Formula, Space group, System, observed, Method, Remark, Result
Au5Zn2Al2, C2/m, "(010) surface, slab thickness = 6.5 Å", -, DFT-r2SCAN, -, surface energy 0.85 J/m2
Ru2Ir2Co, R3m, -, -, SOGGA, -, electronic DOS in a window of about ±0.2 eV centered on the Fermi energy 1.074 states/eV per atom; spin polarization around the Fermi energy -11.04 %; maximum local spin moment 1.407 μ_B
cubic perovskite SrSiO3, -, "Na on the Sr site (NaSr), 1-in-8 replacement", -, mTASK, -, calculated largest gap near E_F 5.617 eV; calculated energy gap between occupied and unoccupied states 0.000 eV
Fr2AsP2, Fmmm, "neutral P vacancy (VP), simulation box of 30 atoms", -, DFT-r2SCAN, -, mean outward displacement of first-shell atoms from the defect site -0.001 Å; maximum atomic displacement in the host lattice 0.097 Å
GeP, R-3m, "2D slab, 1L", bulk GeP (C2/m): band gap = 0.9 eV, HSE06+D3(BJ), -, calculated smallest direct gap 2.965 eV
FeB-type ZrGe, -, "Ga on the Ge site (GaGe), 1-in-16 replacement", -, r2SCAN+D3(BJ), -, electronic DOS in a window of about ±0.4 eV centered on the Fermi energy 0.321 states/eV per atom
YScSe2, Cm, -, -, DFT-r2SCAN, -, compression modulus 84 GPa
MgHf2Ni9, C2/m, -, -, DFT-r2SCAN, -, electronic DOS in a window of about ±0.4 eV centered on the Fermi energy 0.877 states/eV per atom; spin polarization around the Fermi energy -26.42 %; maximum local spin moment 0.345 μ_B
SrPt2B, P3212, -, -, mTASK, -, electronic DOS in a window of about ±0.4 eV centered on the Fermi energy 0.319 states/eV per atom
Ru4Ni3, C2/m, "(100) surface, slab thickness = 8.5 Å", -, DFT (LDA), doubtful: it includes the strain energy of another functional's geometry, surface energy 3.54 J/m2
SbSe2, -, "neutral Sb antisite on the Se site (SbSe) in a sheet, 48-atom simulation cell, Se-rich chemical potentials", -, MS0, doubtful: it includes the strain energy of another functional's geometry, formation energy E_f -0.20 eV
Ca4LaSe5, I4/mmm, "neutral Se vacancy (VSe) (next to 2 Ca and 4 La), simulation box of 30 atoms", -, DFT-PBEsol, -, electronic DOS in a window of about ±0.4 eV centered on the Fermi energy 0.277 states/eV per atom
CoSi4, P3121, "neutral Si vacancy (VSi) (site 2 of 3), simulation box of 30 atoms", -, DFT-r2SCAN, -, mean outward displacement of first-shell atoms from the defect site 0.000 Å; maximum atomic displacement in the host lattice 0.214 Å
ZnSbN, Cm, "Cd substituting for Zn (site 2 of 2), 1 in 10", -, DFT (LDA), "doubtful: the average over energy may be far from the value at the Fermi level itself, and can even change the other way", electronic DOS in a window of about ±0.4 eV centered on the Fermi energy 0.197 states/eV per atom
BaGaAlS4, P4/nbm, "neutral Ga interstitial, 28-atom cell", -, DFT-r2SCAN, doubtful, maximum local spin moment 0.428 μ_B
Y4CN, Imma, "(110) surface, 10.0 Å film", -, DFT-HSE06, doubtful: it includes the strain energy of another functional's geometry, surface energy 0.95 J/m2
K3F2Br, Immm, -, -, r2SCAN0, -, calculated largest gap near E_F 7.002 eV; calculated energy gap between occupied and unoccupied states 7.002 eV
CdMg3Zn2O6, Cm, -, -, DFT-r2SCAN, -, volume 12.5 Å^3/atom
laitakarite (Bi4Se3), R-3m, "Au on the Bi site (AuBi) (3-fold site), 1-in-16 replacement", -, r2SCAN+D3(BJ), -, calculated energy gap between occupied and unoccupied states 0.000 eV
ordered In2.5Al0.5N2As, P3m1, -, -, DFT-r2SCAN, -, electronic DOS in a window of about ±0.4 eV centered on the Fermi energy 0.138 states/eV per atom
TaPd8, I4/mmm, -, -, PET-MAD-S 1.6 (machine-learned potential), -, heat of formation -0.34 eV per atom
ordered HfS1.5Se0.5, P-3m1, "2D slab, 2 layers thick", -, HSEsol, -, calculated smallest direct gap 1.520 eV
V3Ag2, I4/mmm, "(110) surface, slab thickness = 4.2 Å", -, DFT-HSE06, -, calculated VBM–CBM gap 0.00 eV
CdHg2S2Se, Cmc21, "(010) surface, slab thickness = 7.3 Å", -, N12-SX, -, electron affinity (EA) 4.14 eV
Ca2Zn7In, P-4m2, -, -, HISS, -, electronic DOS in a window of about ±0.4 eV centered on the Fermi energy 0.368 states/eV per atom
Sn2TeSe6, -, 2D slab, -, DFT-HSE06, -, valence band maximum below the vacuum level 5.95 eV
La3AuGa2, P4/mmm, "(110) surface, slab thickness = 5.3 Å", -, WC, -, electronic DOS in a window of about ±0.2 eV centered on the Fermi energy 1.177 states/eV per atom
InGa2Al5As8, Cm, -, -, DFT-HSE06, -, calculated largest gap near E_F 1.796 eV; calculated energy gap between occupied and unoccupied states 1.796 eV
ordered LaNiGe0.5Si0.5, P-6m2, "neutral Ni vacancy (VNi) (next to 3 Ge), simulation box of 24 atoms", -, r2SCAN+rVV10, -, electronic DOS in a window of about ±0.4 eV centered on the Fermi energy 0.832 states/eV per atom
fluorite-type NiSi2, -, "(311) surface, slab thickness = 4.9 Å", -, optPBE-vdW, -, electronic DOS in a window of about ±0.2 eV centered on the Fermi energy 0.433 states/eV per atom
NiWO4, P2/c, "(010) surface, 5.6 Å film", -, vdW-DF, not the ground state, maximum local spin moment 1.574 μ_B
Cs2InCrI6, Fm-3m, "(110) surface, slab thickness = 8.3 Å", -, DFT-PBEsol, not the ground state, valence band maximum below the vacuum level 5.57 eV